Calculated properties

Sr2PdO3 [Immm] by HSE -> calculated lowest direct bandgap 2.36 eV, volumetric mass density 6.08 g/cm³, signed distance to the hull of all other phases (positive above) -37 meV atom⁻¹; vs experiment: density 6.06 g/cm³ (X-ray density, X-ray powder diffraction)
Mg2HgS3 [Fdd2] by HSE -> calculated lowest direct bandgap 2.75 eV, calculated band gap in the presence of spin-orbit coupling 2.74 eV
Zr2TiO6 [P2_1/c] by r²SCAN -> calculated lowest direct bandgap 3.49 eV
K2Se2O7 [C2/c] by HSE -> calculated lowest direct bandgap 5.46 eV, calculated band gap in the presence of spin-orbit coupling 5.37 eV
Ba2CaTeO6 [Fm-3m] by HSE -> calculated lowest direct bandgap 5.35 eV, volumetric mass density 6.03 g/cm³, signed distance to the hull of all other phases (positive above) -76 meV atom⁻¹; vs experiment: density 6.04 g/cm³ (perovskite-type, X-ray density)
ZnInGaSe4 [I-4] by HSE -> calculated lowest direct bandgap 2.25 eV
La3Au3Sb4 [I-43d] by HSE -> calculated lowest direct bandgap 1.02 eV, calculated band gap in the presence of spin-orbit coupling 0.77 eV; vs experiment: smallest direct gap 0.7 eV (polycrystal, optical reflectivity), band gap 0.15 eV (polycrystal, optical reflectivity)
thallium indium disulfide-III [P6_3/mmc] by HSE -> calculated lowest direct bandgap 2.01 eV, calculated band gap in the presence of spin-orbit coupling 0.75 eV; vs experiment: TlInS2 (layered, C2/c): smallest direct gap 2.58 eV (10 K, absorption and reflection spectroscopy); TlInS2 (monoclinic layered, C2/c): band gap 2.23 eV (300 K, optical measurements)
calcium plumbate [Pbam] by HSE -> calculated lowest direct bandgap 3.07 eV, calculated band gap in the presence of spin-orbit coupling 2.79 eV; vs experiment: optical gap 2.94 eV (from a Tauc plot, at an unstated temperature, by diffuse reflectance, on a powder)
Cs6SBr4 [R-3c] by HSE -> calculated lowest direct bandgap 2.97 eV
SrWN3 [P1] by r²SCAN -> calculated lowest direct bandgap 1.55 eV
BaZn(CN2)2 [Pbca] by HSE -> calculated lowest direct bandgap 5.10 eV, calculated band gap in the presence of spin-orbit coupling 4.98 eV